First-principles data

Ga2Pt4BaNa (P-6m2)
functional: r²SCAN
formation energy per atom: -0.6 eV/atom

CuFeC2O6 (R-3)
functional: r²SCAN
maximum magnetic moment on an individual atom: 3.79 μ_B
magnetization: 0.62 T
energy advantage of parallel spin alignment over the best alternative arrangement: 11 meV per magnetic atom

USc2Ti2Pt5 (Cmcm)
functional: r²SCAN
atomic volume: 18 Å³ per atom

CrAsS4 (P2/c)
functional: PBE
atomic volume: 23 Å³ per atom

MoVO3 (R3c)
functional: r2SCAN+U+rVV10
net spin moment: 0.0 Bohr magnetons per atom

Bi2S3 (Pnma)
functional: r2SCAN+rVV10
theoretical density: 7.15 g/cc
energy relative to the most stable decomposition products: 55 meV/atom
crystal binding energy relative to isolated atoms: 3.26 eV/atom
measured: density = 6.78 g/cm³ (bismuthinite, natural mineral), cohesive energy = 2.89 eV per atom (heats of formation)

Sn2Cs3HO3 (P-3m1)
functional: HSE06
calculated bandgap: 2.2 eV

CrNaBr3 (P-1)
functional: r2SCAN+rVV10
maximum magnetic moment on an individual atom: 3.53 μ_B
magnetization: 0.00 T
energy advantage of parallel spin alignment over the best alternative arrangement: -1 meV per magnetic atom

Fe2CoNiSe8 (P2/m)
functional: r2SCAN+rVV10
theoretical density: 7.00 g/cc
energy relative to the most stable decomposition products: 24 meV/atom
crystal binding energy relative to isolated atoms: 3.77 eV/atom
density of states at the Fermi level: 0.20 per eV per atom

ScTi3S6 (P-1)
functional: a learned potential, which relaxed it where DFT didn't
average atomic volume at the MLIP-relaxed geometry: 18.04 Å³ per atom
energy of formation from structural optimisation using only a machine-learning force field: -1.672 eV/atom
MLIP hull distance at the MLIP-optimized geometry: 54 meV/atom

MgNi2Ga (Fm-3m)
functional: PBE
atomic volume: 13 Å³ per atom

CrCl (C2/m)
functional: r2SCAN+rVV10
theoretical density: 3.73 g/cc
crystal binding energy relative to isolated atoms: 3.37 eV/atom

thallium gallium telluride (TlGaTe2) (I4/mcm)
functional: r2SCAN+rVV10
atomic volume: 31 Å³ per atom
measured: volume = 30.48 Å³/atom (diffraction)

POCl7 (Cm)
functional: r2SCAN+D4
net spin moment: 0.0 Bohr magnetons per atom

Co2BS4 (Fd-3m)
functional: PBE
formation energy per atom: -0.3 eV/atom

GaCsSe2 (I-4m2)
functional: r2SCAN+rVV10
formation energy per atom: -1.1 eV/atom

RbAuC2N2 (R-3m)
functional: r²SCAN
atomic volume: 27 Å³ per atom
measured: RbAuC2N2 (C2/c): volume = 22.07 Å³/atom (diffraction)

VMnMgTe3 (P-6m2)
functional: r2SCAN+rVV10
atomic volume: 24 Å³ per atom

Cs2CuO3 (Cmcm)
functional: r2SCAN+rVV10
maximum magnetic moment on an individual atom: 0.61 μ_B
magnetization: 0.00 T
energy advantage of parallel spin alignment over the best alternative arrangement: -40 meV per magnetic atom

Ni3Li5O8 (P-1)
functional: r²SCAN
formation energy per atom: -1.5 eV/atom

Ba4Rb2Si2O9 (C2/m)
functional: r²SCAN
atomic volume: 17 Å³ per atom

AgCl3 (C2)
functional: PBE
theoretical density: 2.85 g/cc
energy relative to the most stable decomposition products: 35 meV/atom
crystal binding energy relative to isolated atoms: 1.96 eV/atom

hexagonal lanthanum(III) oxide
functional: r²SCAN
shear modulus: 43 GPa
Young's modulus (Y): 115 GPa

HfAg2Rb2S4 (C222)
functional: HSE06
calculated minimum direct band gap: 3.42 eV